{"compound": "Sb2TeS2", "space_group": "P21/c", "method": "r²SCAN", "electronic permittivity": 10.95}
{"compound": "Ti5Rh9", "space_group": "P-1", "method": "r²SCAN", "density [g/cm³]": 9.63, "cohesive energy [eV/atom]": 5.95, "states at Fermi level [per eV per atom]": 0.508}
{"compound": "RhIrSi2", "space_group": "P21/m", "method": "time-dependent LDA", "main peak of electron energy loss by TDDFT [eV]": 23.3}
{"compound": "CaGaN", "space_group": "P4/nmm", "method": "phonons alone in PBEsol, at 300 K", "mean free path of electrons at 300 K [nm]": 18.2}
{"compound": "ScAlCO", "space_group": "P3m1", "method": "r²SCAN", "volume [Å³/atom]": 12, "measured": "ScAlCO (R-3m): volume = 11.55 Å³/atom (293 K, diffraction)"}
{"compound": "MgBeSi", "space_group": "P63/mmc", "method": "GGA-PBEsol", "net magnetic moment [μB/atom]": 0.0}
{"compound": "Ca6Ge2Se3S5", "space_group": "Pm", "method": "HSE06", "theoretical least direct gap [eV]": 1.32, "density [g/cm³]": 3.45, "energy above competing phases [meV/atom]": 39}
{"compound": "NaLiTa2O4", "space_group": "R3m", "method": "r²SCAN", "density [g/cm³]": 9.23, "energy above competing phases [meV/atom]": 38, "cohesive energy [eV/atom]": 6.23}
{"compound": "BaPdBi2", "space_group": "Cmcm", "method": "r²SCAN", "spin polarisation of the current, negative for the minority spin [%]": 0.0, "lowest plasma frequency of any direction [eV]": 2.14, "highest plasma frequency of any direction [eV]": 4.20, "resistivity times mean free path [10⁻¹⁶ Ω m²]": 30.4, "resistivity times mean free path, along the best axis [10⁻¹⁶ Ω m²]": 19.5, "resistivity times mean free path, along the worst axis [10⁻¹⁶ Ω m²]": 69.1}
{"compound": "Cs2PtC2", "space_group": "P-3m1", "method": "r²SCAN", "density [g/cm³]": 5.51, "energy above competing phases [meV/atom]": -52, "cohesive energy [eV/atom]": 4.63}
{"compound": "B2OS2", "space_group": "C2/c", "method": "r2SCAN+rVV10", "net magnetic moment [μB/atom]": 0.0}
{"compound": "Sr2SF2", "space_group": "P-3m1", "method": "r²SCAN", "formation energy [eV/atom]": -3.5}
{"compound": "CdSb2Br2", "space_group": "P-3m1", "method": "r2SCAN+D4", "holes' least distance to the next band, among the states near their edge [eV]": 0.00, "hole mass in the lightest direction [mₑ]": 0.25, "holes' distance to the next band at their edge [eV]": 0.00, "mean hole mass within the layers [mₑ]": 0.25}
{"compound": "Ba2CuTeO6", "space_group": "I4/mmm", "method": "r²SCAN", "net magnetic moment [μB/atom]": 0.0}
{"compound": "LiZn4N3", "space_group": "R-3m", "method": "r²SCAN", "volume [Å³/atom]": 11}
{"compound": "ordered Ba0.5Sr0.5O", "space_group": "P63/mmc", "system": "temperature: 300, carriers: holes, doping: 19", "method": "AMSET in r2SCAN with spin-orbit coupling", "Seebeck coefficient with 10¹⁹ holes per cm³ at 300 K by AMSET [μV/K]": 361}
{"compound": "RbBe2F5", "space_group": "P321", "method": "r2SCAN+rVV10", "density [g/cm³]": 2.99, "energy above competing phases [meV/atom]": 5, "cohesive energy [eV/atom]": 5.09}
{"compound": "PbY2O2", "space_group": "I4/mmm", "method": "r²SCAN", "width of the clear window above the lowest plasmon [eV]": 0.29, "width of the hyperbolic range of photon energy [eV]": 1.96, "chroma C*": 42, "lightness L*": 70, "redness a*": 29, "yellowness b*": 31}
{"compound": "TlSr2SbO6", "space_group": "R-3", "method": "r²SCAN", "hole mass in the heaviest direction [mₑ]": 2.44, "holes' distance to the next band at their edge [eV]": 0.13, "electrons' least distance to the next band, among the states near their edge [eV]": 4.27, "holes' least distance to the next band, among the states near their edge [eV]": 0.00, "distance from the electrons' edge to the other spin's [eV]": 0.00, "distance from the holes' edge to the other spin's [eV]": 0.00}
{"compound": "KNa2BN2", "space_group": "I4/mmm", "method": "the Bethe-Salpeter equation (on r2SCAN's bands)", "binding energy of the lowest singlet exciton by the Bethe-Salpeter equation [eV]": 0.839, "height of the first bright exciton above the lowest singlet [meV]": 629, "height of the lowest singlet exciton above the lowest triplet [meV]": 174.7}
{"compound": "NaSbTe2", "space_group": "Fdd2", "method": "DD-r2SCANH with spin-orbit coupling", "excess of the least direct gap over the band gap by DD-r2SCANH [eV]": 0.06}
{"compound": "Th3Si3Br2", "space_group": "C2/m", "method": "r2SCAN+rVV10", "highest plasma frequency of any direction [eV]": 3.13, "ratio of the middle to the lowest plasma frequency": 2.4}
{"compound": "CrSBr", "space_group": "Pmmn", "system": "start: r²SCAN", "method": "spin-polarised G0W0@r2SCAN (with PBE+U's spin-orbit coupling added)", "band gap by G0W0 from r2SCAN with spin-orbit coupling [eV]": 1.96, "splitting of the conduction edge between the spins by G0W0 from r2SCAN with spin-orbit coupling [eV]": 0.84, "margin from the conduction edge up to the lowest empty d level by G0W0 from r2SCAN with spin-orbit coupling [eV]": 0.00}
{"compound": "Pd2SbAs", "space_group": "P-6m2", "method": "GGA-PBEsol", "net magnetic moment [μB/atom]": 0.0}
{"compound": "Rh2Cu2Sb", "space_group": "R-3m", "method": "r2SCAN+rVV10", "formation energy [eV/atom]": -0.1}
{"compound": "NaInSnTe4", "space_group": "I-4", "method": "r²SCAN", "density [g/cm³]": 4.67, "energy above competing phases [meV/atom]": 7, "cohesive energy [eV/atom]": 2.76}
{"compound": "FeIr8", "space_group": "I4/mmm", "method": "r²SCAN", "volume [Å³/atom]": 14}
{"compound": "SrI2", "space_group": "Pnma", "method": "HSE06", "theoretical least direct gap [eV]": 4.78}
{"compound": "Rb4Hg3Sn3F18", "space_group": "P-3", "method": "r2SCAN+rVV10", "formation energy [eV/atom]": -2.6}
{"compound": "cubic perovskite CsPbI3", "method": "r2SCAN, of the electrons alone", "birefringence": 0.000, "refractive index": 2.322, "measured": "CsPbI3 (phase not stated): refractive index = 2.46 (at 435 nm)"}
{"compound": "BaGe2", "space_group": "P-3m1", "method": "r²SCAN", "net magnetic moment [μB/atom]": 0.0}
{"compound": "beta-Y2Si2O7", "method": "r²SCAN", "volume [Å³/atom]": 13, "measured": "volume = 12.91 Å³/atom (100 K, diffraction)"}